GeSi₃C in Cm; SevenNet-l3i5 (machine-learned potential) (remark: doubtful: it relaxed to a cell whose proportions differ from the given one's by over 8%); atomic volume 16.7 Å³ per atom
Na3As-type Na₃P; DFT-PBE; atomic volume 23.6 Å³ per atom; vs lab value: volume = 23.32 Å³/atom (165 K, diffraction)
TiNbO₄ in Cmmm; DFT-PBEsol; atomic volume 11.0 Å³ per atom
B2 CoFe in Pm3̄m; DFT-PBEsol; atomic volume 11.1 Å³ per atom; vs lab value: volume = 11.66 Å³/atom (diffraction)
TaNSe in P21/c; PET-OMat-S (machine-learned potential); atomic volume 14.8 Å³ per atom
Cu3Au-type PtCu₃; DFT (r2SCAN); atomic volume 12.5 Å³ per atom
AgCu2 in P-3m1; PET-OMat-S (machine-learned potential); atomic volume 14.0 Å³ per atom
K2Se3 in Cmc21; DFT-PBEsol; atomic volume 29.2 Å³ per atom; vs lab value: volume = 30.89 Å³/atom (diffraction)
PtPdCo₂Ge₄ in Pm; MACE-MPA-0 (machine-learned potential); atomic volume 14.9 Å³ per atom
ordered MgSn₀.₅Ge₀.₅N₂ in Pc; DFT-PBEsol; atomic volume 12.9 Å³ per atom
NiAsO3 in R3m; PET-OMat-S (machine-learned potential); atomic volume 13.6 Å³ per atom
CdZn₂O₃ in Cmc2₁; DFT-PBE; atomic volume 13.7 Å³ per atom
Ge3As4 in P-43m; PET-OMAD-S (machine-learned potential); atomic volume 22.7 Å³ per atom
2H-SnS2 in P-3m1; PET-MAD-S 1.6+D3(BJ) (machine-learned potential); atomic volume 22.9 Å³ per atom
CoNiSi4 in R-3m; DFT-PBEsol; atomic volume 12.6 Å³ per atom
ScAl₃O₆ in Cm; MACE-MPA-0 (machine-learned potential); atomic volume 9.9 Å³ per atom